First-principles data

We ran PBEsol on a neutral Sc vacancy (site 1 of 2) in Sc4AlN5 (space group C2/m) (30-atom cell, from the pure elements) (remark: doubtful) and found that its E_f is 9.40 eV.

We ran PBEsol on C substituting for N in TiMoN (space group #15) (1 in 10) and found that its energy of substitution is 1.69 eV.

We ran EAM (force field) on B2 FeTi and found that its Voigt–Reuss–Hill shear modulus is 55.60 GPa, its aggregate Young's modulus Y (VRH) is 147.4 GPa, its elastic modulus C11 is 175.2 GPa, its elastic modulus C12 is 124.0 GPa, its elastic modulus C44 is 92.83 GPa and its VRH Poisson's ratio is 0.326. When it is measured, the C11 is 310 GPa (B2 (CsCl type), ultrasonic resonance and velocity), the C12 is 86 GPa (B2 (CsCl type), ultrasonic resonance and velocity) and the C44 is 74.9 GPa (B2 (CsCl type), ultrasonic resonance and velocity).

We ran LDA on chalcopyrite AgAlTe2 and found that its volume per atom is 29.0 Å^3/atom. As measured, AgAlTe2 (I-42d) has a volume of 29.31 Å³/atom (diffraction).

We ran GFN1-xTB (tight binding) on MoSSe (space group #156) (remark: doubtful: it relaxed to a cell whose proportions differ from the given one's by over 8%) and found that its calculated largest gap near EF is 0.588 eV and its calculated highest occupied to lowest unoccupied eigenvalue gap is 0.588 eV. Experimentally, MoSSe (P3m1) has an optical gap of 1.78 eV (film, 1 layer, 0 K, photoluminescence of the neutral exciton).

We ran revPBE on the (100) surface of Li3GaAl2O6 (space group C2/m) (8.7 Å film) and found that its E_vac − E_VBM is 4.87 eV.

When the (10-10) surface of In2AlP3 (space group P-3m1) (13.2 Å film) is calculated with PBE, the electronic DOS in a window of about ±0.2 eV centered on the Fermi energy is 0.266 states/eV per atom.

We ran RPBE on a (0001) thin film of Zn (about 7 Å thick, with Ag for the outermost Zn) (remark: doubtful) and found that its electron work function is 4.41 eV.